Calculated properties

At the PBEsol level, InNa2BS4 (I-4) shows a hole mass (harmonic mean over directions) of 0.565 m_e.
According to PBEsol+DMFT, ZrNb2WC4 (R3m) has a largest lasting moment of a d shell in the paramagnet of 0.000 μB, a largest instantaneous moment of a d shell of 1.652 μB and a mass enhancement of the quasiparticles of 1.032.
At the HSE06 level, Sc3BN4 (P-6m2) shows a calculated band gap of 1.15 eV.
At the rMS-RPBEl level, IrSi (Pm-3m) (lattice parameters set to CoSi values) shows a density of states within about 0.2 eV of the Fermi level of 0.914 states/eV per atom and a mean Fermi velocity of 3.985 10⁵ m/s.
At the LDA level, C16H10CdN4O2 (P-1) (remark: doubtful) shows a mean electron effective mass of 4.29 m_e.
At the rVV10 level, Pb4H6Cl10Si4 (P-1) (at p = 3 GPa) shows a mean electron effective mass of 0.44 m_e.
According to PBEsol, Pd2BaS4 (P21/m) ((001) plane strained biaxially by -0.8%) has a volume of 21.4 Å³/atom.
According to PBEsol, Sc3AlN4 (P2/m) (-0.75% biaxial strain in the (100) plane) (remark: doubtful: the gap is so narrow that the bands may be crossed or inverted) has a calculated smallest direct gap of 0.097 eV.
According to rMS-RPBEl, Al6Ba4O12Te (I-43m) has a mean electron effective mass of 0.39 m_e.
Experiment gives GaAg (Pm-3m) a volume of 15.94 Å³/atom (diffraction). According to r2SCAN, GaAg (Pm-3m) has a volume of 17.3 Å³/atom.
At the PBEsol level, Ni2TiHfGe4 (P4mm) shows a formation energy of -0.56 eV/atom.
As measured, unstrained GaAgO2 (Pna21) has a band gap of 2.19 eV (powder). At the B1WC level, GaAgO2 (Pna21) ((100) plane strained biaxially by +1%) shows a calculated band gap of 1.57 eV.
According to PBEsol, MnFe2Zn (P4/mmm) (remark: doubtful) has a formation energy of 0.14 eV/atom.
At the r2SCAN level, Ge2HgS2Te (P-3m1) (at p = 4.5 GPa) shows a calculated band gap of 0.00 eV.
At the PBEsol level, Mn2Na3SbO6 (C2/m) (remark: doubtful: the gap is so narrow that the bands may be inverted) shows a mean electron effective mass of 0.39 m_e.
According to HSEsol, ZrTiN2 (C2) (-3% biaxial strain in the (010) plane) has a density of states within about 0.4 eV of the Fermi level of 0.300 states/eV per atom.